Calculated properties

With GGA-PBEsol, we obtain for Ti3O (titanium oxide) (space group Fddd, #70) a mean atomic volume of 13.2 Å³ per atom. Measurements on Ti3O (P-31c) find a volume of 13.72 Å³/atom (diffraction).
Calculations on Si3As2P (space group P2/m, #10) with r²SCAN yield an enthalpy of formation of -0.11 eV atom⁻¹.
With GGA-PBE, we obtain for Heusler SmAu2In an enthalpy of formation of -0.71 eV atom⁻¹.
With r2SCAN+U+rVV10 fit to orders, we obtain for Cs2MnCl5 (cesium manganese chloride) (space group P4/mmm, #123) a spin-wave bandwidth (total-energy mapping method) of 23 meV, a θCW (fit to energies of magnetic configurations) of -182 K and a magnon velocity from energy mapping of 17.9 km/s.
With r2SCAN linear response, Monte Carlo, we obtain for CoFeF6 (cobalt iron fluoride) (space group P4/mmm, #123) an antiferromagnetic ordering temperature T_N from linear-response exchange parameters of 578 K.
Calculations on MgSO4 (space group I-4, #82) with HSE yield a magnetic moment of 0.00 μ_B/atom.
With HSE, we obtain for LiCr3O4 (lithium chromium oxide) (space group Cmmm, #65) a bandgap calculated with the HSE06 hybrid functional of 1.26 eV.
Calculations on U2Mn3FeGe4 (uranium manganese iron germanide) (space group P4/nmm, #129) with r²SCAN yield a mean atomic volume of 18.1 Å³ per atom.
Calculations on Eu2GeO4 (space group P2_1, #4) with r²SCAN yield a largest local moment of 6.74 Bohr magnetons, a magnetic polarization J of 1.48 T, a Fermi-level spin polarization magnitude of 94 % and an energy of the lowest non-ferromagnetic order relative to the ferromagnetic state of 5 meV per magnetic atom.
With r²SCAN, we obtain for CsZnAlSe3 (cesium zinc aluminum selenide) (space group Pm, #6) a magnetic moment of 0.00 μ_B/atom.
With r2SCAN+rVV10, we obtain for ordered Mg0.5Hg0.5Te (space group Pmc2_1, #26) a modulus of rigidity (G) of 13 GPa and an E of 34 GPa.
With r²SCAN, we obtain for scheelite SrWO4 (space group I41/a) a mean atomic volume of 14.7 Å³ per atom.
With r2SCAN+rVV10, we obtain for CaPtO3 (calcium platinum oxide) (space group Cmcm, #63) an enthalpy of formation of -1.85 eV atom⁻¹.
With r²SCAN, we obtain for Li4Ni2Pt3Ge (lithium nickel platinum germanide) (space group R-3m, #166) a modulus of rigidity (G) of 61 GPa and an E of 157 GPa.
With r2SCAN+U, we obtain for K3Mg2Cr2F12 (potassium magnesium chromium fluoride) (space group C2/c, #15) an enthalpy of formation of -3.29 eV atom⁻¹.
With r2SCAN+U, we obtain for Co(SO4)F (space group C2/c, #15) a current spin polarization along the optimal direction of 0.0 %, a max. AM spin splitting of 0.00 eV, an avg. altermagnetic splitting ΔE_avg of 0.000 eV and an energy by which the lowest altermagnetic ordering is favored over its best non-AM competitor of -9.7 meV per magnetic atom.
With r2SCAN+U, we obtain for Na2FeO3 (space group P-1) an enthalpy of formation of -1.64 eV atom⁻¹.
Calculations on Ba2Lu2S5 (barium lutetium sulfide) (space group Cmcm, #63) with r2SCAN+rVV10 yield a mass of sulfur liberated in step 1 relative to initial sample mass of 4.1 %.
With GGA-PBE, we obtain for BaMgPb intermetallic (space group P4/nmm, #129) a mean atomic volume of 34.8 Å³ per atom.
With HSEsol, we obtain for ordered CuTe0.5S1.5 (space group Cc, #9) an enthalpy of formation of -0.18 eV atom⁻¹.
With r2SCAN+U+rVV10, we obtain for NaMnF4 (sodium manganese fluoride) (space group P2/c, #13) a mean atomic volume of 12.5 Å³ per atom. Experimentally, NaMnF4 (P21/c) has a volume of 12.78 Å³/atom (diffraction).
With r²SCAN, we obtain for AgTe2 (silver telluride) (space group Pa-3, #205) a mean atomic volume of 28.8 Å³ per atom.
Calculations on MgTi2H6 (space group P-3m1) with GGA-PBE yield an enthalpy of formation of -0.38 eV atom⁻¹.
With r²SCAN, we obtain for SiF4 (space group I-43m, #217) an enthalpy of formation of -3.38 eV atom⁻¹.